First-principles data

HSE06+D3(BJ) predicts that AsS (space group C2/c, no. 15) (under an applied pressure of 4.5 GPa) has a calculated minimum direct band gap of 1.726 eV and a hole effective mass (harmonic mean over directions) of 0.550 m_0. HSE06 gives TlHgCsCl6 (space group P312, no. 149) a calculated minimum direct band gap of 3.423 eV. PBEsol predicts that GaAlLi2K4P4 (space group I222, no. 23) ((001) in-plane biaxial strain of +0.75%) has a calculated minimum direct band gap of 1.826 eV. r2SCAN+rVV10 predicts that ScGe2BiTe5 (space group R3m, no. 160) (remark: doubtful: the gap is so narrow that the bands may be crossed or inverted) has a calculated minimum direct band gap of 0.522 eV. HSE06+D3(BJ) gives Pt2SnSe6 (space group C2/m, no. 12) a calculated minimum direct band gap of 1.547 eV. HSE06 gives GeClBr (space group C2/m, no. 12) (under an applied pressure of 4 GPa) a calculated minimum direct band gap of 2.928 eV. r2SCAN0 gives Al3Ga4PAs6 (space group R3m, no. 160) a calculated minimum direct band gap of 2.721 eV. HSE06 gives HgNa2SiSe3Te (space group Cm, no. 8) a calculated minimum direct band gap of 1.850 eV. HSE06+D3(BJ) predicts that HfTi2S6 (space group C2/m) has a calculated minimum direct band gap of 1.081 eV. HSE06 predicts that GaY3O6 (space group Cmc21, no. 36) ((001) in-plane biaxial strain of +2%) has a calculated minimum direct band gap of 5.324 eV, an elastic strain energy of 8.790 meV/atom and a half-trace of the in-plane stress tensor (compression negative) of 5.097 GPa. Measurements on unstrained GaY3O6 (Cmc21) find a band gap of 5.49 eV (powder, UV-visible absorption). HSE06 predicts that Cd2OTe (space group I-42d, no. 122) has a calculated minimum direct band gap of 0.606 eV. PBEsol predicts that HgCu2SiSeS2Te (space group Cm, no. 8) ([001] axis strained uniaxially by +2%) has a calculated minimum direct band gap of 0.332 eV. mBEEF gives GaS (space group R-3m, no. 166) (under an applied pressure of 4 GPa) a calculated minimum direct band gap of 2.385 eV. When GaS (3-layer polytype, R-3m) is measured, the band gap is 2.55 eV (film, room-temperature photoluminescence). LDA gives Hf2CN4 (space group P-3m1) (+3% biaxial strain in the (0001) plane) a calculated minimum direct band gap of 2.369 eV. HSE06@PBE gives MoSTe (space group P63mc, no. 186) a calculated minimum direct band gap of 1.822 eV. HSE06+D3(BJ) predicts that Te (space group P41) has a calculated minimum direct band gap of 0.836 eV. As measured, Te (P3121) has a band gap of 0.33 eV (0 K, direct). HSE06+D3(BJ) predicts that α-Bi2SeO5 (space group Aem2) (+3.6% shear strain between [001] and [100]) has a calculated minimum direct band gap of 4.131 eV and a hole effective mass (harmonic mean over directions) of 1.976 m_0. PBEsol+D3 predicts that GaAlZn4O7 (space group P63/mmc, no. 194) ((0001) in-plane biaxial strain of +1.5%) has a calculated minimum direct band gap of 1.379 eV. HSE12 predicts that Tl2TeO4 (space group I4/mmm, no. 139) has a calculated minimum direct band gap of 3.057 eV and a hole effective mass (harmonic mean over directions) of 0.746 m_0. HSE03 gives perovskite CaRbH3 ((001) in-plane biaxial strain of +1.6%) a calculated minimum direct band gap of 4.210 eV, an elastic strain energy of 2.072 meV/atom and a half-trace of the in-plane stress tensor (compression negative) of 0.905 GPa. HSE06@PBE predicts that cubic K2TeCl6 (space group Fm-3m, no. 225) has a calculated minimum direct band gap of 3.510 eV. revM06 gives GaSnBr5 (space group Immm, no. 71) a calculated minimum direct band gap of 3.512 eV. HSE06 predicts that ZrBi2Ag2O4Se2 (space group I4/mmm, no. 139) ((001) in-plane biaxial strain of -1.5%) has a calculated minimum direct band gap of 1.853 eV and a median energy of optical excitations of 4.959 eV. rev-vdW-DF2 gives PdGeS2Se (space group C2/m, no. 12) (ε_biax = +1.5% in the (010) plane, all other strains zero) a calculated minimum direct band gap of 1.149 eV. LDA gives Sc2O3 (space group R-3, no. 148) a calculated minimum direct band gap of 4.139 eV. Experiment gives Sc2O3 (Ia-3) a band gap of 5.7 eV. HSE06 gives InLuSr2Te4 (space group P2/m, no. 10) (with the lattice vectors of Sr2LaInTe4) a calculated minimum direct band gap of 1.215 eV. HSE06 gives BiNa2LaS4 (space group P-1, no. 2) (under uniaxial strain of -3% in the [001] direction, other dimensions fixed) a calculated minimum direct band gap of 3.439 eV. optB88-vdW gives Ag2CaGeS3Se (space group P21, no. 4) a calculated minimum direct band gap of 1.395 eV. r2SCAN+rVV10 predicts that Lu2S3 (space group R-3m, no. 166) (ε_biax = +2% in the (0001) plane, all other strains zero) has a calculated minimum direct band gap of 3.050 eV. r2SCANh gives PdPbF6 (space group R-3m) a calculated minimum direct band gap of 3.243 eV. PBE0 gives Mg6S3SeTe2 (space group Cm, no. 8) a calculated minimum direct band gap of 3.328 eV. HSE06 predicts that HfAgScTe4 (space group Imma, no. 74) has a calculated minimum direct band gap of 0.287 eV.